First-principles data

Task: estimate the r2SCAN+U result for Mn4Nd8Ba5O21 (space group I4/m).
Answer: elastic stiffness constant C11 188 GPa, elastic stiffness constant C12 73.6 GPa, elastic stiffness constant C13 69.3 GPa, elastic stiffness constant C33 238 GPa, elastic stiffness constant C44 43.3 GPa and elastic stiffness constant C66 51.6 GPa

Q: What does r2SCAN give for Au6BaSi (space group R-3m)?
A: The average Bader charge of Ba is 1.45 e, the average Bader charge of Au is -0.44 e and the average Bader charge of Si is 1.20 e.

Q: What does r2SCAN+U give for NaCu2O2 (space group Pnma)?
A: The main component Vzz of the EFG tensor at Na is -1.12 ×10²¹ V/m², the Na quadrupolar asymmetry parameter ηQ is 0.74, the magnitude of the Na quadrupole coupling constant is 2.81 MHz and the highest Na NQR frequency is 1.53 MHz.

Q: What does r2SCAN give for LaAuZnIn (space group F-43m)?
A: The volume per atom is 22.7 Å^3/atom.

Q: What does r2SCAN+rVV10 give for YAg2Cl5 (space group C2/c)?
A: The energy above the convex hull is 34 meV per atom, the energy of cohesion is 3.81 eV per atom and the crystal density is 4.00 g/cm3.

Q: What does r2SCAN give for AgIr2Y4 (space group R-3m)?
A: The imaginary dielectric function ε2 (interband only) at 0.5 eV is 37, the imaginary dielectric function ε2 (interband only) at 0.75 eV is 23, the imaginary dielectric function ε2 (interband only) at 1 eV is 16, the imaginary dielectric function ε2 (interband only) at 1.25 eV is 19, the imaginary dielectric function ε2 (interband only) at 1.5 eV is 17 and the imaginary dielectric function ε2 (interband only) at 2 eV is 14.

Task: estimate the r2SCAN result for AuBe5-type Ni5Zr (space group F-43m).
Answer: per-atom electron population of the occupied Zr(4d) states 3.3, occupied Zr 4d band centre relative to EF -2.78 eV, per-atom electron population of the occupied Ni(3d) states 8.8 and occupied Ni 3d band centre relative to EF -2.05 eV

Task: estimate the r2SCAN result for GaZnScLa (space group F-43m).
Answer: nearest-neighbour bond length d(La–Ga) 3.09 Å, nearest-neighbour bond length d(La–Zn) 3.09 Å and nearest-neighbour bond length d(Sc–Zn) 3.09 Å

Task: estimate the r2SCAN result for PtV2N (space group R-3m).
Answer: reflectance dip wavelength 630 nm and reflectivity at the bottom of the spectral dip 62 %

Task: estimate the r2SCAN+rVV10 result for C14H28CuN2O12S2 (space group P-1).
Answer: hydrostatic pressure coefficient of the energy gap -105 meV/GPa, calculated ∂Eg/∂(ln V) 1.85 eV, calculated slope of the minimum direct gap vs. ln(V/V0) 1.85 eV and bulk modulus 17.6 GPa

Q: What does r2SCAN give for WNb7 (space group I4/mmm)?
A: The DOS at the Fermi level is 1.21 per eV per atom.

Q: What does r2SCAN give for Sn2CuPdY (space group I-4m2)?
A: The per-atom electron population of the occupied Sn(5s) states is 1.4, the occupied Sn 5s band centre relative to EF is -8.04 eV, the per-atom electron population of the occupied Sn(5p) states is 3.0 and the occupied Sn 5p band centre relative to EF is -3.13 eV.

Task: estimate the r2SCAN+rVV10 result for Pa2CaSe6 (space group C2/m).
Answer: heat of formation -1.62 eV per atom

Q: What does r2SCAN give for AuRb5F8 (space group I-4)?
A: The heat of formation is -2.43 eV per atom.

Q: What does r2SCAN give for TaAgS2 (space group P63/mmc)?
A: The lightness in the CIE L*a*b* color space is 69, the colour parameter a* is -8, the b* (CIELAB color) is 20 and the chroma C* is 21.

Q: What does r2SCAN give for monoclinic YBO3?
A: The bulk modulus B is 176 GPa.
When YBO3 (C2/c) is measured, the bulk modulus is 164 GPa (monoclinic pseudo-vaterite, high-pressure powder XRD).